Simulation summary

SeO2 (P212121)
functional: HSE06
calculated band gap: 4.4 eV

Al16Pd15 (Fm-3m)
functional: r2SCAN
calculated band gap: 0.0 eV

Ba5Ge3 (I4/mcm)
functional: r2SCAN
calculated band gap: 0.0 eV

LiAl2VN4 (Pmn21)
functional: HSE06
calculated band gap: 3.8 eV

As5Na2S9Tl (P1)
functional: DD-r2SCANH with spin-orbit coupling
calculated band gap: 2.6 eV

CsCuO (Cmcm)
functional: DD-r2SCANH with spin-orbit coupling
calculated band gap: 3.1 eV

Cl3Mn (R-3c)
functional: HSE06
calculated band gap: 0.3 eV

PdRb2 (Fm-3m)
functional: r2SCAN+rVV10
calculated band gap: 0.9 eV

AgAs2Li5 (P3m1)
functional: HSE06
calculated band gap: 0.9 eV

O2SrTl2 (R-3m)
functional: DD-r2SCANH with spin-orbit coupling
calculated band gap: 2.8 eV

CoCu17Ni2Zr14 (P1)
functional: r2SCAN
calculated band gap: 0.0 eV

RbHSe (Pmc21)
functional: r2SCAN+rVV10
calculated band gap: 3.3 eV

fresnoite (Ba2O8Si2Ti)
functional: HSE06
calculated band gap: 5.8 eV

RbNaSO3 (P-3m1)
functional: HSE06
calculated band gap: 6.2 eV

NdTiNbO6 (Pna21)
functional: HSE06
remark: 4f levels left out
calculated band gap: 4.6 eV

As2BCsLi2 (I4/mmm)
functional: HSE06
calculated band gap: 2.1 eV

CsO10Pb2Ta3 (Amm2)
functional: DD-r2SCANH with spin-orbit coupling
calculated band gap: 4.3 eV

rock salt BaO
functional: evGW0
calculated band gap: 4.0 eV
experiment: band gap 4.0 eV (rocksalt)

Ba3Cl8Pb (I4/mmm)
functional: HSE06
calculated band gap: 5.5 eV

Ba2MoO6Pb (R3)
functional: HSE06
calculated band gap: 2.3 eV

BaInKSb2 (Ima2)
functional: HSE06
calculated band gap: 1.1 eV

Ba4F7SbTe2 (R3m)
functional: HSE06+D3
calculated band gap: 1.5 eV

HgMgO4P (P-1)
functional: r2SCAN
calculated band gap: 3.4 eV

SrCdAsH (P4/nmm)
functional: HSE06
calculated band gap: 1.8 eV

AlNaO4Si (P2_1/c)
functional: r2SCAN+rVV10
calculated band gap: 4.8 eV

CuMn7Si13 (Cc)
functional: HSE06
calculated band gap: 1.2 eV

Ga2Mg2S3Se2 (P-3m1)
functional: DD-RSH-CAM with spin-orbit coupling
calculated band gap: 3.1 eV

ζ-O5V2 (C2/m)
functional: HSE06
calculated band gap: 2.9 eV
experiment: O5V2 (orthorhombic alpha-O5V2, Pmmn): optical gap 2.47 eV (powder, UV-Vis absorption)

TiBH (P63/mmc)
functional: r2SCAN
calculated band gap: 0.0 eV

EuZnCl4 (I41/a)
functional: r2SCAN+rVV10
calculated band gap: 1.2 eV

Ag2BaTe2 (P-3m1)
functional: DD-RSH-CAM with spin-orbit coupling
calculated band gap: 1.9 eV

BrCu (Fm-3m)
functional: HSE06
calculated band gap: 2.0 eV
experiment: BrCu (cubic (Td), F-43m): band gap 3.08 eV (single crystal, direct)